When monoclinic Sr<sub>4</sub>RuIrO<sub>8</sub> (No. 12) ((010) biaxial strain, ε = -1%) is calculated with PBEsol, the volume is 13.4 Å³ per atom. We ran PET-OMAD-S (machine-learned potential) on tetragonal W<sub>2</sub>AuAl<sub>5</sub> (No. 123) (under 10 GPa pressure) and found that its volume is 14.4 Å³ per atom. When rhombohedral Sb<sub>2</sub>S<sub>3</sub> (No. 166) is calculated with vdW-DF-cx, the volume is 24.2 Å³ per atom. As measured, Sb2S3 (Pnma) has a volume of 24.36 Å³/atom (diffraction). We ran PBE on orthorhombic ordered Hf<sub>0.5</sub>Ti<sub>0.5</sub>N (No. 59) and found that its volume is 10.7 Å³ per atom.